Computed values

- Ni2La3B2N3 (space group I4/mmm, #139), +2.4% biaxial strain in the (001) plane, other dimensions held: DFT (LDA) computed energy band gap 0.00 eV; vs lab value: unstrained Ni2La3B2N3 (I4/mmm): band gap = 0 eV (a metal, no gap)
- vanadium platinum telluride VPtTe4 (space group C2/m, #12), -2.25% uniaxial strain along [001]: PBE+D3(BJ) near-Fermi-level density of states (DOS, window half-width ≈ 0.2 eV) 0.581 states/eV per atom, spin polarization ratio near the Fermi energy 45.65 %, largest on-site spin moment 1.460 Bohr magnetons, ΔE vs. the undeformed cell 2.220 meV atom⁻¹, tension-positive uniaxial stress -1.159 GPa
- Ba2SbTaO6 (space group Fm-3m, #225): HSEsol computed minimum direct band gap 2.570 eV
- K2SeO (space group P6_3mc, #186): SevenNet-l3i5 (machine-learned potential) (remark: doubtful: it relaxed to a cell whose proportions differ from the given one's by over 8%) enthalpy of formation -0.96 eV atom⁻¹